Simulation summary

compound & symmetry & method & remark & highest Γ-point phonon frequency [1/cm] & observed \\
\hline
cubic hafnium dioxide & No. 225 & PET-OMat-S (machine-learned potential) & without LO-TO splitting & 569 & HfO2 (P21/c): highest zone-centre phonon = 773 cm⁻¹ (Raman scattering) \\